C12N2F10 (C2/c): theory against experiment

Volume. Measurements give 12.19 Å³/atom (298 K, diffraction). Calculations give 11.07 Å³/atom with r2SCAN+rVV10.